DFT results

Compound & Symmetry & System & Theory & Remark & Formation energy [eV/atom] & observed \\
\hline
MgAsP & I2$_1$2$_1$2$_1$, No. 24 & superlattice with 1/1 periodicity & DFT (PBEsol) & - & -0.3 & - \\
TiTaRe$_4$ & F$\bar{4}$3m, No. 216 & - & r²SCAN+rVV10 & doubtful: it includes the strain energy of another functional's geometry & -0.2 & - \\
CuHg2GaSe4 & I-42m & - & DFT (PBEsol) & - & -0.3 & - \\
KNaCu2TeSe & P3m1 & 1 + 1 superlattice & HSE06 hybrid DFT & - & -0.7 & - \\
Ta$_3$Ti$_3$Ge$_2$ & R32, No. 155 & superlattice with 1/1 periodicity & r2SCAN meta-GGA & - & -0.3 & - \\
Ni$_2$Ga$_2$Al & P$\bar{3}$m1, No. 164 & - & RPA@r²SCAN & - & -0.5 & - \\
CuAgC$_4$N$_6$ & Amm2, No. 38 & superlattice with 2/2 periodicity & SevenNet-0+D3(BJ) (machine-learned potential) & doubtful: it relaxed to a cell whose proportions differ from the given one's by over 8% & 0.3 & - \\
LaAlSe2 & Pm & - & RPA@r²SCAN & - & -1.6 & - \\
NaLiTi$_2$S$_4$ & P2/m, No. 10 & superlattice with 1/1 periodicity & HSE06 hybrid DFT & - & -1.5 & - \\
Ag$_2$ScAlO$_4$ & P2/m, No. 10 & superlattice with 3/3 periodicity & MACE-MPA-0 (machine-learned potential) & - & -2.2 & - \\
V$_2$Co$_3$Rh$_3$ & R$\bar{3}$m, No. 166 & superlattice with 1/1 periodicity & DFT (PBEsol) & - & -0.2 & - \\
ZrSnS$_4$ & C2/m, No. 12 & - & r²SCAN+rVV10 & doubtful: it includes the strain energy of another functional's geometry & -1.2 & - \\
AlB2-type ZrB$_2$ & - & - & MS2 & doubtful: it includes the strain energy of another functional's geometry & -1.0 & formation enthalpy -322.59 kJ/mol (298 K) \\
MnFeIr$_4$Co$_2$ & Pmmm, No. 47 & superlattice with 2/2 periodicity & DFT (PBEsol) & not the ground state; doubtful & -0.1 & - \\
LaSc$_3$P$_4$ & Cmmm, No. 65 & - & DFT (PBEsol) & - & -1.5 & - \\
Zr2Al3 & Fdd2 & - & MACE-MPA-0 (machine-learned potential) & - & -0.5 & formation enthalpy -298 kJ/mol (orthorhombic Al3Zr2 type (oF40), 298 K, solution calorimetry in liquid Al) \\
ZrGe2 & Cmcm & - & r2SCAN meta-GGA & - & -0.6 & - \\
Fe$_3$Co$_2$Ir$_2$Cu & P4mm, No. 99 & superlattice with 1/1 periodicity & DFT-LDA & doubtful: it includes the strain energy of another functional's geometry & 0.1 & - \\
TiRh$_4$ZnCdAl & P4/mmm, No. 123 & superlattice with 1/1 periodicity & r2SCAN meta-GGA & - & -0.7 & - \\
ScTaN$_2$ & R3m, No. 160 & - & DFT (PBEsol) & - & -1.7 & - \\
Sr$_2$Ni$_4$GaGe & P2$_1$/m, No. 11 & superlattice with 2/2 periodicity & DFT (PBEsol) & - & -0.4 & - \\
Ca2AuO3 & C2/m & - & r2SCAN meta-GGA & - & -2.2 & - \\
Sr$_4$BiSbBr$_2$ & P2/m, No. 10 & superlattice with 1/1 periodicity & mBEEF & doubtful: it includes the strain energy of another functional's geometry & -1.6 & - \\
Rh$_{10}$SnPb & Cmmm, No. 65 & superlattice with 2/2 periodicity & BEEF-vdW & doubtful: it includes the strain energy of another functional's geometry & 0.0 & - \\